Calculated properties

Formula  Symmetry  Case  expt.  Theory  Atomic volume [A^3/atom]
CaCdF4  No. 123  -  -  LDA  12
cinnabar-type CdTe  No. 152  biaxial ε∥ = +1.5%, (10-10) plane  unstrained CdTe (F-43m): volume = 34.01 Å³/atom (diffraction)  PBE  32
CsLiH4SO5  No. 8  -  volume = 12.84 Å³/atom (diffraction)  MACE-MPA-0 (machine-learned potential)  14
Ir2PtNiSi4  Amm2  -2.4% biaxial strain in the (010) plane  -  PBEsol  13